DFT results

Q: What does r²SCAN give for the (0 1 0) face of hydrophilite (calcium chloride) (13.0 Å thick)?
A: The ⟨d_NN⟩ is 2.707 angstrom, the slab thickness between the outermost nuclei is 12.09 angstrom and the shortest nearest-neighbor distance is 2.657 angstrom.

Task: estimate the r²SCAN result for Co at the Si position (site 4 of 5) in SnSi13 (R3) (substitution level 1/26).
Answer: unit cell dimension a 10.26 angstrom, length of lattice vector c 9.518 angstrom, mean dopant-site bond length (CN = 4) 2.282 angstrom and atomic volume change ΔΩ/Ω_0 -1.501 %

Q: What does r2SCAN+rVV10 give for LiNa2AgO2 (C2/c)?
A: The hole effective mass (harmonic mean over directions) is 2.114 m_0 and the highest phonon frequency at q = 0 for the cell used in the calculation is 544.5 cm^-1.

Q: What does PBEsol give for HfZrTiGeO8 (I-4)?
A: The formation energy per atom is -3.06 eV per atom.

Task: estimate the vdW-DF result for WC-type niobium nitride (P-6m2) (remark: doubtful: it includes the strain energy of another functional's geometry).
Answer: formation energy per atom -1.34 eV per atom
Experimentally, NbN (hexagonal) has a formation enthalpy of -55.9 kcal/mol (298 K).

Q: What does MACE-MPA-0 (machine-learned potential) give for neutral antisite Sn on the Ru sublattice in L21 Ru2FeSn (supercell size: 32 atoms, reference: pure elements)?
A: The formation enthalpy is 1.88 eV.

Q: What does TPSS give for the neutral O vacancy (site 2 of 2) in silica (P6322) (36-atom simulation cell, Si-rich chemical potentials) (remark: doubtful: it includes the strain energy of another functional's geometry)?
A: The formation enthalpy is 0.93 eV.

Task: estimate the PBE result for PdAu (R-3m).
Answer: mean magnitude of the group velocity on the Fermi surface 5.001 10⁵ m/s

Q: What does r²SCAN give for a substitutional Hf dopant (14-fold site) in titanium (Cmmm) (biaxial ε_∥ = +3% on (10-10), doping level 1/36)?
A: The substitutional energy is -0.08 eV.

Q: What does PBEsol give for the CoFe(0 1 0) surface (P21/m) (16.0 Å thick)?
A: The total magnetic moment per atom is 2.23 μB per atom.

Task: estimate the PBE+D4 result for the CdZn2S2Se(1 0 0) surface (Imm2) (4.0 Å thick).
Answer: CBM depth below vacuum 3.52 eV

Task: estimate the RPBE result for B substituting for Si (site 2 of 5) in Ge7Si5 (P3m1) (1 in 15) (remark: doubtful: it includes the strain energy of another functional's geometry).
Answer: substitutional energy 0.89 eV

Task: estimate the PBE result for neutral interstitial Li in Sn3Si (P-4m2) (cell size N_atoms = 32).
Answer: greatest distance moved by any host atom 0.075 angstrom

Q: What does MEAM (force field) give for the Ni2Cu(11-20) surface (P-3m1) (6.3 Å thick)?
A: The surface energy σ is 1.78 J/m2.

Q: What does PBEsol+D3(BJ) give for Rb2SnBr3I3 (Fmm2) (remark: doubtful: it includes the strain energy of another functional's geometry)?
A: The formation energy per atom is -1.39 eV per atom.

Task: estimate the PBEsol result for In at the Si position (site 1 of 4) in GeSi2N4 (Pm) (substitution level 1/8) (remark: doubtful).
Answer: substitutional energy 6.13 eV

Q: What does r2SCAN+D3(BJ) give for BiSbS3 (Cm)?
A: The m_e* is 0.29 m_0.

Task: estimate the PBE result for Al5PAs3Sb (Imm2).
Answer: m_e* 0.21 m_0

Q: What does LDA give for the (11-20) surface of GaAlN2 (R3m) (7.8 Å film)?
A: The calculated energy gap is 1.87 eV.

Q: What does PBE give for the GaAl3N4(0 1 0) surface (Cm) (4.7 Å thick)?
A: The CBM depth below vacuum is 3.50 eV.

Task: estimate the LDA result for the InPbTe2(1 1 0) surface (P4/mmm) (9.5 Å thick).
Answer: work function Φ 4.63 eV

Q: What does PBEsol give for rhombohedral scandium fluoride (R-3c)?
A: The average high-frequency dielectric constant is 2.256, the orientationally averaged refractive index in the long-wavelength limit is 1.502 and the signed birefringence (n_ε − n_ω) is 0.000.
When ScF3 (Pm-3m) is measured, the refractive index is 1.4 (single crystal, refractometry at 589 nm).

Q: What does PET-OMAD-S (machine-learned potential) give for Ti2Zn5Rh (I4/mmm)?
A: The G_H is 38.95 GPa, the polycrystalline Young's modulus (Hill) is 106.0 GPa, the highest phonon frequency at q = 0 for the cell used in the calculation is 287.1 cm^-1, the Poisson's ratio from the Hill-averaged bulk and shear moduli is 0.361, the longitudinal sound velocity v_l (polycrystalline) is 4.824 km/s and the polycrystalline transverse sound velocity is 2.251 km/s.

Q: What does PBEsol give for N substituting for O in WO3 (Pm-3m) (1 in 24)?
A: The cell spin magnetic moment is 1.07 μB and the maximum local spin moment is 0.263 μB.

Task: estimate the PBE result for Fe at the Al position (12-fold site) in IrCuAl2 (Cmme) (substitution level 1/16).
Answer: electronic density of states near the Fermi level (within about 0.4 eV) 0.198 states/eV per atom, spin polarisation near the Fermi level -39.24 %, cell spin magnetic moment 3.835 μB and maximum local spin moment 2.811 μB

Task: estimate the PBE result for the TiTaN2(10-10) surface (P-3m1) (7.6 Å thick).
Answer: ⟨d_NN⟩ 2.110 angstrom, slab thickness between the outermost nuclei 6.299 angstrom and shortest nearest-neighbor distance 2.017 angstrom

Q: What does r²SCAN give for Cs2Ca2Br5Cl (I4/mmm) (remark: doubtful: it includes the strain energy of another functional's geometry)?
A: The ΔH_mix relative to CsCaBr3 (Pm-3m) and CsCaCl3 (Pm-3m) is 1.805 meV per atom.

Task: estimate the WC result for PbCdTe2 (R-3m).
Answer: calculated energy gap 0.00 eV

Task: estimate the r²SCAN result for a two-dimensional (2D) nanosheet of Fe3NiS4 (remark: doubtful: it includes the strain energy of another functional's geometry).
Answer: ΔE_mix vs. isostructural 2D FeS and 2D NiS -27.72 meV per atom

Q: What does PET-MAD-S 1.6 (machine-learned potential) give for the L11 PtCu(11-20) surface (6.8 Å thick)?
A: The surface energy σ is 2.19 J/m2.

Task: estimate the PBEsol result for the CdZn4SSe4(1 0 0) surface (Imm2) (6.0 Å thick).
Answer: surface energy σ 0.44 J/m2

Task: estimate the LAK result for BaSrPb2O6 (Imm2).
Answer: m_e* 0.48 m_0